Cr2F3Cl3, sheet, +0.8% uniaxial strain in its plane, at right angles to a shortest lattice vector by PBE (remark: doubtful) => ionization potential (IP) 6.3 eV
HfAu3 (space group R-3m) by r²SCAN+rVV10 => V/N 18 Å3/atom
SrAl2TiO6 (space group R32) by MACE-MPA-0 (machine-learned potential) (remark: without LO-TO splitting) => highest Γ-point phonon frequency 797 1/cm
LuYNi8B8 (space group P-4m2) by PBE => largest on-site spin moment 0.000 Bohr magnetons
AlN (aluminum nitride) (space group P-6m2), relaxed from the WC structure type by PBE (remark: doubtful: the gap is so narrow that the bands may be crossed or inverted) => calculated energy band gap 0.1 eV [experimental value: AlN (wurtzite, P63mc): band gap 6.23 eV]
B₂NSb (space group P-6m2) by MS2 (remark: doubtful: it includes the strain energy of another functional's geometry) => formation energy per atom 1.7 eV atom⁻¹
1T-PtSe2 (space group P-3m1) by optB88-vdW (remark: without LO-TO splitting) => highest Γ-point phonon frequency 217 1/cm
hexagonal NiMg₂, (10-10) biaxial strain, ε = -2.4% by PBEsol => V/N 16 Å3/atom [experimental value: unstrained NiMg2 (P6222): volume 17.17 Å³/atom (diffraction)]
ordered NiMo₀.₅W₀.₅Si₄ (space group C222) by TPSS => average DOS within approximately ±0.4 eV of the Fermi level 0.659 states/eV per atom
romarchite (tin monoxide), under biaxial strain of -2.25% in the (001) plane, other dimensions fixed by PBE+D3(BJ) (remark: without LO-TO splitting) => highest Γ-point phonon frequency 490 1/cm
SnSb (tin antimonide) (space group P4/mmm), uniaxially strained by +1.5% along [110], zero transverse strain by PBEsol (remark: doubtful) => mean Fermi speed 11.31 10⁵ m/s
PdSb2S6 (space group C2/m) by rev-vdW-DF2 => calculated energy band gap 0.0 eV
rock salt nickel(II) oxide by PBE (remark: not the ground state) => magnetic moment per atom 0.9 μB per atom
SiGe5N8 (space group Pm) by PBE => formation energy per atom -0.2 eV atom⁻¹
VTaO₅ (space group P2/m) by LDA => V/N 12 Å3/atom [experimental value: VTaO5 (Pnma): volume 16.19 Å³/atom (diffraction)]
δ1-molybdenum mononitride by PBE => average DOS within approximately ±0.2 eV of the Fermi level 0.560 states/eV per atom, mean Fermi speed 6.108 10⁵ m/s